compound  symmetry  case  method  remark  result  experimental value
Bi2Te3 (dibismuth tritelluride)  -  2D sheet  HSE06@PBE  -  computed E_g 1.45 eV  -
orthorhombic ScSn2BiO6  Imm2  -4.5% biaxial strain in the (001) plane  DFT-PBE  -  computed smallest valence-to-conduction band gap at the same k-point 1.275 eV  -
orthorhombic Ru4IrCu3Al6  Amm2  +1.5% biaxial strain in the (001) plane  rev-vdW-DF2  -  mean density of states in a window of roughly ±0.4 eV centred on E_F 0.514 states/eV per atom  -
orthorhombic Cs2Au4CdS4  Ibam  -  PET-MAD-S 1.6 (machine-learned potential)  without LO-TO splitting  top zone-centre optical mode 347 cm-1  -
monoclinic Co2SnWO7  Cm  -  DFT-PBE  -  computed E_g 0.23 eV  -
TaS2 (tantalum disulphide)  -  2D sheet, -2% biaxial strain in its plane  DFT-PBE  -  mean distance to the closest neighbouring atom 2.466 angstrom; geometric thickness (center to center of the outermost atoms) 3.169 angstrom; d_min(Ta–first shell) 2.466 angstrom; longest Ta–X distance (X = first-shell neighbor) 2.466 angstrom  -
monoclinic Sn4S5Se3  Pm  Pm order with 46% unlike pairs  HSEsol  doubtful: it includes the strain energy of another functional's geometry  energy per atom referenced to the Pm-ordered phase with 50% unlike pairs 0.151 meV per atom  -
WMn22B6  F-43m  -  DFT-PBE  -  magnetic moment per atom 0.58 Bohr magnetons per atom  -
orthorhombic germanium(II) selenide  -  +1.5% uniaxial strain along [001]  DFT (LDA)  doubtful: it relaxed to a cell whose proportions differ from the given one's by over 8%  conduction-band effective mass 0.20 m_e  -
tetragonal LaOI (lanthanum oxide iodide)  P4/nmm  -  optB88-vdW  -  harmonic mean of the directional hole effective masses 0.695 m_e  -
trigonal In2GaSeS3  P3m1  +4.5% uniaxial strain along [11-20]  r2SCAN+D3(BJ)  -  mean density of states in a window of roughly ±0.2 eV centred on E_F 0.426 states/eV per atom; elastic strain energy 4.211 meV per atom; σ_uniaxial (tensile > 0) 1.091 GPa  -
rhombohedral BiTe (bismuth monotelluride)  R-3m  +0.75% biaxial strain in the (0001) plane  DFT-PBEsol  -  atomic volume 31.9 A^3/atom  unstrained BiTe (P-3m1): volume 33.89 Å³/atom (diffraction)
hexagonal SnGe  P63mc  +1.6% uniaxial strain along [11-20]  hybrid DFT (HSE06)  doubtful: the step to a band edge, which was taken from another method's bands, may not hold here  computed E_g 0.00 eV  -
CrO3  Ama2  -  CHGNet 0.3.0+D3(BJ) (machine-learned potential)  -  atomic volume 13.6 A^3/atom  volume 14.71 Å³/atom (diffraction)
orthorhombic TiMoSi2  Pmc21  +0.75% biaxial strain in the (100) plane  DFT-PBE  -  mean density of states in a window of roughly ±0.2 eV centred on E_F 0.790 states/eV per atom; elastic strain energy 1.102 meV per atom; average of the two in-plane principal stresses (tension taken as positive) 1.735 GPa  -
CsKCl2  R-3m  at 4 GPa  DFT-PBEsol  -  unit-cell edge length a 4.326 angstrom; unit cell dimension c 22.29 angstrom; mass per unit volume 3.350 g cm⁻³; mean distance to the closest neighbouring atom 3.051 angstrom; d_min(Cs–first shell) 3.252 angstrom; longest Cs–X distance (X = first-shell neighbor) 3.252 angstrom  -
monoclinic FePS3 (iron thiophosphate)  C2/m  +2.4% biaxial strain in the (001) plane  optB88-vdW  not the ground state  magnetic moment per atom 0.00 Bohr magnetons per atom  -
cubic ScAl3N4  Pm-3m  at 12 GPa  DFT (r2SCAN)  without LO-TO splitting  top zone-centre optical mode 770 cm-1  -
orthorhombic LiRh3  Imm2  +1.6% biaxial strain in the (100) plane  DFT-PBE  doubtful  elastic strain energy 7.191 meV per atom  -
hexagonal Gd5NiBi3  P63/mcm  -  PBE+U  -  atomic volume 27.9 A^3/atom  -
trigonal Ge5Sn3  P3m1  -  PBE0  doubtful: the step to a band edge, which was taken from another method's bands, may not hold here  computed smallest valence-to-conduction band gap at the same k-point 0.289 eV  -
rock salt nickelous oxide  -  -  r2SCAN+rVV10  not the ground state  atomic volume 9.1 A^3/atom  volume 9.08 Å³/atom (diffraction)
trigonal NbWSn2Se8  P3m1  at 6 GPa  DFT-PBE  -  mean density of states in a window of roughly ±0.4 eV centred on E_F 0.417 states/eV per atom  -
hexagonal BP (boron monophosphide)  P63/mmc  -  r2SCAN+rVV10  -  atomic volume 16.1 A^3/atom  BP (F-43m): volume 11.68 Å³/atom (diffraction)
In6AsPO8  P23  -  HSE06@PBE  -  computed smallest valence-to-conduction band gap at the same k-point 0.616 eV  -
orthorhombic LaCrGe2  Cmcm  -  DFT-PBEsol  -  mass per unit volume 6.733 g cm⁻³; mean distance to the closest neighbouring atom 2.663 angstrom; unit-cell edge length a 4.432 angstrom; lattice parameter b 17.00 angstrom; unit cell dimension c 4.401 angstrom; mean La-site bond distance (CN = 15) 3.349 angstrom  -
GeSi3C3Sn  Cm  +0.5% biaxial strain in the (100) plane  DFT (r2SCAN)  -  unit-cell edge length a 11.06 angstrom; lattice parameter b 3.381 angstrom; unit cell dimension c 6.050 angstrom; mass per unit volume 4.638 g cm⁻³; mean distance to the closest neighbouring atom 1.986 angstrom; d_min(Ge–first shell) 2.277 angstrom  -
rhombohedral TaVC2  R-3m  -  DFT (r2SCAN)  -  atomic volume 10.1 A^3/atom  -
tetragonal Co4Hf4Si7  I4/mmm  +2% biaxial strain in the (001) plane  DFT-PBE  -  unit-cell edge length a 13.11 angstrom; unit cell dimension c 4.998 angstrom; mass per unit volume 8.860 g cm⁻³; mean distance to the closest neighbouring atom 2.504 angstrom; d_min(Si–first shell) 2.388 angstrom; longest Si–X distance (X = first-shell neighbor) 2.868 angstrom  unstrained Co4Hf4Si7 (Co4Zr4Ge7 type, I4/mmm): a = 12.73, c = 5.02 Å
trigonal W4S5Se3  P3m1  -1.5% biaxial strain in the (0001) plane, other dimensions held  r2SCAN+rVV10  -  computed E_g 0.85 eV  -
cubic Cs2SnBr6 (cesium hexabromostannate(IV))  Fm-3m  on the lattice of Cs2SnI6  rVV10  doubtful  harmonic mean of the directional hole effective masses 1.730 m_e  -
tetragonal BaPbSn2O6  I4mm  -  MACE-MPA-0 (machine-learned potential)  -  formation energy per atom -1.94 eV/atom  -